How well do first-principles methods describe ErFe6Sn6 (Cmcm)?

### Volume
| source | value | notes |
|---|---|---|
| lab | 17.15 Å³/atom | diffraction |
| r2SCAN meta-GGA | 17.4 Å³/atom | calculated |